Computed values

Y4Sb2Te3 (P-43m), at 4 GPa by r2SCAN -> a-axis length 6.897 Å, calculated density 4.969 g/cm^3, average nearest-neighbor distance ⟨dNN⟩ 2.979 Å, largest Sb–ligand distance in the first coordination shell 3.001 Å, volume strain εV -11.35 %
BaAg2GeS4 (I-42m) by PBEsol -> volume per atom 23 Å³ per atom [expt.: volume 23.36 Å³/atom (diffraction)]
Bi2Se2Te, sheet by PBEsol (remark: doubtful) -> electron affinity χ 5.1 eV
anti-Ruddlesden–Popper Ca4As2O (I4/mmm), +2% uniaxial strain along [001] by TPSS -> electron effective mass m* 0.27 m0
ordered Hf0.6Ti0.4N (R-3m) by r2SCAN (remark: doubtful: it includes the strain energy of another functional's geometry) -> formation energy from the elements -2.0 eV per atom
σ-Ni2P2O7 (P21/c) by r2SCAN -> maximum local spin moment 1.730 Bohr magnetons
In4AsN3 (P-43m), +1.5% uniaxial strain along [001] by GFN1-xTB (tight binding) -> energy difference ΔE with respect to the unstrained lattice 0.653 meV/atom, uniaxial stress (+ tensile, − compressive) 0.738 GPa
Ta2NbPSe10 (Pmm2) by PBEsol -> calculated density 6.023 g/cm^3, average nearest-neighbor distance ⟨dNN⟩ 2.422 Å, a-axis length 4.759 Å, b-axis lattice constant 9.124 Å, cell parameter along the c axis 8.098 Å, Se-site bond distance averaged over the first neighbor shell 2.493 Å
hexagonal indium nitride by HSE06 -> calculated VBM–CBM gap 0.5 eV [expt.: band gap 0.7 eV (wurtzite, 298 K, approximate)]
Na2CoSnO4 (C2/m) by HSE06 -> maximum local spin moment 2.630 Bohr magnetons
InGaSeTe (P3m1) by PBEsol -> mean density of states in a window of roughly ±0.2 eV centred on EF 0.311 states/eV per atom, mean Fermi velocity ⟨vF⟩ 6.392 10⁵ m/s
VS2 (vanadium disulfide), ultrathin sheet, on the lattice of VSe2 by WC (remark: doubtful) -> mean density of states in a window of roughly ±0.2 eV centred on EF 0.641 states/eV per atom, maximum local spin moment 0.439 Bohr magnetons
NbOI2 (niobium oxide diiodide), ultrathin sheet by LDA (remark: doubtful) -> valence band maximum below the vacuum level 5.4 eV
RuCuAl2 (Cmme), +2.4% uniaxial strain along [100] by r2SCAN -> calculated VBM–CBM gap 0.0 eV
Mg3ZnF8 (Pmmm) by LDA -> bulk modulus B 112 GPa
Zr2TiNiSi4 (Pm), -3% biaxial strain in the (100) plane by PBE -> volume per atom 15 Å³ per atom
CoNi2Si6 (I4/mmm), at 4.5 GPa by CHGNet 0.3.0 (machine-learned potential) -> volume per atom 13 Å³ per atom
Mg4Te3S (Cm) by PBEsol -> volume per atom 30 Å³ per atom
Ti4IrAg3 (P4/mmm), on the lattice of Ti4IrCu3 by WC -> calculated VBM–CBM gap 0.0 eV
TaRu3 (Pm-3m) by r2SCAN -> mean density of states in a window of roughly ±0.2 eV centred on EF 1.057 states/eV per atom, mean Fermi velocity ⟨vF⟩ 5.066 10⁵ m/s
Hf2ZrMoN4 (Pmm2) by PBE -> mean density of states in a window of roughly ±0.2 eV centred on EF 0.353 states/eV per atom
TiSiCSn (R3m) by rev-vdW-DF2 -> formation energy from the elements 0.3 eV per atom
NiAg (P-6m2) by PBEsol -> DOS at the Fermi level 0.892 states/eV per atom, mean Fermi velocity ⟨vF⟩ 3.433 10⁵ m/s
MgCdZn2O4 (R3m), +1.5% biaxial strain in the (0001) plane by PBE -> perpendicular strain ε⊥ along the (0001) normal -1.100 %
Al2NP (Pmn2_1) by PBEsol -> volume per atom 15 Å³ per atom
MnCoPd3Ni3 (P-4m2), -1.5% biaxial strain in the (100) plane by PBEsol -> net magnetization 1.0 Bohr magnetons per atom
C (Fd-3m) by optB86b-vdW -> bulk modulus B 436 GPa [expt.: bulk modulus 443 GPa (diamond)]
MnV (P-6m2) by rVV10 -> mean density of states in a window of roughly ±0.2 eV centred on EF 1.743 states/eV per atom, mean Fermi velocity ⟨vF⟩ 2.565 10⁵ m/s, spin polarization near the Fermi level -8.16 %, maximum local spin moment 1.390 Bohr magnetons
ordered Hf0.5Zr0.5C (R-3m), +1.5% shear strain between [1-100] and [0001] by PET-OMAD-S (machine-learned potential) -> energy difference ΔE with respect to the unstrained lattice 1.504 meV/atom, tangential stress 2.615 GPa
BaTiO3 (barium titanate) (C222_1), +0.8% biaxial strain in the (001) plane by PBEsol -> harmonic average of the effective mass of holes over crystal directions 1.864 m0, energy difference ΔE with respect to the unstrained lattice 1.257 meV/atom, avg. in-plane stress (+ = tension) 2.216 GPa
LaBiAl2O6 (P4/nbm) by LAK (remark: doubtful: it includes the strain energy of another functional's geometry) -> energy relative to the I-42m ordering 3.102 meV/atom
GaBP2 (R3m), -3% biaxial strain in the (0001) plane by r2SCAN -> volume per atom 15 Å³ per atom